Simulation summary

HSE06+D3 gives Cd3ZnTe4 (space group P-43m, No. 215) a ΔEf of -0.48 eV per atom. DFT (r2SCAN) gives Mg16Co15Ge16As (space group I-42m, No. 121) a ΔEf of -0.18 eV per atom. r²SCAN+rVV10 gives the (0001) surface of ZnSn(BO3)2 (space group R-3) (remark: may be polar) a surface formation energy of 2.44 J/m2. an optimally tuned hybrid (PBE-based) gives Bi2Mg4O9 (space group P-3c1, No. 165) a tuned amount of Fock exchange in the short range of 24.6 % and a Wannier spread Ω of the orbital used for tuning of 0.95 Å². derived from HSE06, and from the study of self-trapping (r²SCAN, with the carrier's self-interaction removed) gives Ce3Th4O14 (space group C2/m) a computed band gap Eg less the depth of the STH state of 2.59 eV. DFT (r2SCAN) gives Ca3Ga2Si3O12 (space group Ia-3d) a cell volume per atom of 10.8 Å³ per atom. In the lab, Ca3Ga2Si3O12 (Ia-3d) shows a volume of 10.85 Å³/atom (diffraction). the study of doping limits (r²SCAN+rVV10, against HSE06's band edges) gives zinc-blende InP an n-type Fermi-level limit below EC of -0.85 eV and a VBM-referenced Fermi energy at the hole-doping limit of -0.44 eV. DFT (r2SCAN) gives the (010) face of ZnInAsTe (space group Pmn2_1, No. 31) a surface formation energy of 0.29 J/m2. DFT (r2SCAN) gives interstitial C in Ti4C3N (space group Pm-3m) a volume change on inserting one C atom of 7.0 Å3 and a change in total magnetic moment of the cell on adding one C atom of 0.00 Bohr magnetons. DFT (r2SCAN) gives Sr2Ti6O11N2 (space group C2/m, No. 12) a ΔEf of -3.10 eV per atom. DFT (r2SCAN) predicts that Nd2O2(O2) (space group C2/m, No. 12) has a hole polaron level above the VBM of 2.05 eV and a self-trapped hole (STH) binding energy of 0.879 eV. r²SCAN+rVV10 gives PbYCuS3 (space group Pnma, No. 62) a ΔEf of -1.32 eV per atom. DFT (r2SCAN) gives an isolated Ir solute atom in Mo4N3 (space group Imm2, No. 44) a dissolution energy of iridium of 1.57 eV, a ΔH_sol(Ir) at saturation of 2.25 eV and an Ir solute misfit volume ΔV of 0.8 Å3. DFT (r2SCAN) predicts that Sc3GaO6 (space group Ia-3) has a cell volume per atom of 11.4 Å³ per atom. DFT (PBEsol) predicts that Ba7Cu24ZrO32 (space group P1, No. 1) has a ΔEf of -1.15 eV per atom. r²SCAN+rVV10 predicts that CaNdTe2 (space group P4/nmm, No. 129) has an elongation of the equilibrium crystal shape of 1, a Wulff shape flatness of 1.098, an area fraction of the dominant facet family in the Wulff shape of 65 %, a surface energy weighted by Wulff facet area fractions of 0.50 J/m2, an energy of formation for a particle 5 nanometres in size of -1.663 eV per atom and an ECS sphericity of 0.81.